Computed values

Ga3In3Sb2As4 in Cm
functional: GGA-PBEsol
shear modulus (Hill average): 28.31 GPa
Young's modulus (Hill average): 72.46 GPa
highest zone-centre vibration of the computed cell: 235.1 cm⁻¹
energy of mixing from InGaSb2 and InGaAs2 in the R3m structure: 13.95 meV/atom
Poisson's ratio (Hill average): 0.280
Vickers hardness (empirical estimate): 4.275 GPa

SnGeSeTe in R3m
functional: GGA-PBEsol
shear modulus (Hill average): 30.26 GPa
Young's modulus (Hill average): 74.16 GPa
elastic constant C11: 97.00 GPa
elastic constant C12: 22.45 GPa
elastic constant C13: 29.92 GPa

TiHfSrBaO6 in Pmmm
functional: SevenNet-0 (machine-learned potential)
shear modulus (Hill average): 95.36 GPa
Young's modulus (Hill average): 239.8 GPa
highest zone-centre vibration of the computed cell: 757.8 cm⁻¹
Poisson's ratio (Hill average): 0.258
longitudinal speed of sound in a polycrystal: 6.611 km/s
transverse speed of sound in a polycrystal: 3.778 km/s

InScO3 in R-3
functional: MACE-MPA-0 (machine-learned potential)
shear modulus (Hill average): 70.43 GPa
Young's modulus (Hill average): 184.5 GPa
elastic constant C11: 273.5 GPa
elastic constant C12: 134.7 GPa
elastic constant C13: 104.6 GPa
elastic constant C33: 232.8 GPa

zinc-blende GaP in F-43m
functional: GFN1-xTB (tight binding)
shear modulus (Hill average): 37.02 GPa
Young's modulus (Hill average): 94.25 GPa
elastic constant C11: 104.3 GPa
elastic constant C12: 51.71 GPa
elastic constant C44: 46.52 GPa
highest zone-centre vibration of the computed cell: 314.7 cm⁻¹
experiment: shear modulus = 55.3 GPa (isotropic average of measured elastic constants), Young's modulus = 142 GPa, C11 = 141.2 GPa (single crystal, 300 K), C12 = 63.98 GPa (single crystal, 300 K), C44 = 70.3 GPa (quoted from Yogurtcu et al. 1981)

ZnMgSSe in P3m1
functional: SevenNet-0 (machine-learned potential)
shear modulus (Hill average): 21.17 GPa
Young's modulus (Hill average): 56.16 GPa
elastic constant C11: 83.88 GPa
elastic constant C12: 40.92 GPa
elastic constant C13: 36.40 GPa
elastic constant C33: 89.47 GPa

Al2NiPt in P2_1
functional: PET-OMat-S (machine-learned potential)
shear modulus (Hill average): 77.55 GPa
Young's modulus (Hill average): 201.1 GPa
Poisson's ratio (Hill average): 0.297
longitudinal speed of sound in a polycrystal: 5.359 km/s
transverse speed of sound in a polycrystal: 2.881 km/s
elastic Debye temperature: 400.5 K

ordered Cs0.75K0.25F in Pm-3m
functional: GGA-PBEsol
shear modulus (Hill average): 11.60 GPa
Young's modulus (Hill average): 30.38 GPa
highest zone-centre vibration of the computed cell: 160.3 cm⁻¹
Poisson's ratio (Hill average): 0.309
longitudinal speed of sound in a polycrystal: 3.132 km/s
transverse speed of sound in a polycrystal: 1.647 km/s

BiSbSeTe2 in Cm
functional: PET-MAD-S 1.6 (machine-learned potential)
shear modulus (Hill average): 12.32 GPa
Young's modulus (Hill average): 30.61 GPa
Poisson's ratio (Hill average): 0.242
longitudinal speed of sound in a polycrystal: 2.342 km/s
transverse speed of sound in a polycrystal: 1.367 km/s
elastic Debye temperature: 140.0 K

GaAl3Zn6O12 in Pm
functional: SevenNet-l3i5 (machine-learned potential)
shear modulus (Hill average): 49.16 GPa
Young's modulus (Hill average): 134.1 GPa
highest zone-centre vibration of the computed cell: 734.9 cm⁻¹
energy of mixing from Zn3Ga2O6 and Zn3Al2O6 in the R3m structure: 15.08 meV/atom

ordered Sn0.5Si0.5O2 in Cmmm
functional: GGA-PBE
shear modulus (Hill average): 121.6 GPa
Young's modulus (Hill average): 308.4 GPa

ordered InTe0.5Se0.5 in R3m
functional: PET-OMat-S+D3(BJ) (machine-learned potential)
shear modulus (Hill average): 12.84 GPa
Young's modulus (Hill average): 33.15 GPa
elastic constant C11: 55.46 GPa
elastic constant C12: 19.85 GPa
elastic constant C13: 14.37 GPa
elastic constant C33: 36.19 GPa

Al5Ni4Co in P4/m
functional: MACE-MPA-0 (machine-learned potential)
shear modulus (Hill average): 76.06 GPa
Young's modulus (Hill average): 199.1 GPa
elastic constant C11: 275.8 GPa
elastic constant C12: 95.30 GPa
elastic constant C13: 148.6 GPa
elastic constant C33: 228.3 GPa

ordered CdTe0.25Se0.75 in P-43m
functional: PET-MAD-S 1.6 (machine-learned potential)
shear modulus (Hill average): 14.31 GPa
Young's modulus (Hill average): 38.76 GPa
highest zone-centre vibration of the computed cell: 169.8 cm⁻¹
energy of mixing from CdTe and CdSe in the F-43m structure: 10.98 meV/atom
Poisson's ratio (Hill average): 0.354
longitudinal speed of sound in a polycrystal: 3.379 km/s

AlIn2BP4 in Cm
functional: r²SCAN
shear modulus (Hill average): 45.11 GPa
Young's modulus (Hill average): 114.7 GPa
Poisson's ratio (Hill average): 0.271
Vickers hardness (empirical estimate): 6.812 GPa
longitudinal speed of sound in a polycrystal: 6.017 km/s
transverse speed of sound in a polycrystal: 3.373 km/s

Co12IrFe in R-3
functional: SevenNet-l3i5 (machine-learned potential)
shear modulus (Hill average): 80.21 GPa
Young's modulus (Hill average): 202.0 GPa
elastic constant C11: 301.1 GPa
elastic constant C12: 83.92 GPa
elastic constant C13: 38.67 GPa
elastic constant C33: 331.8 GPa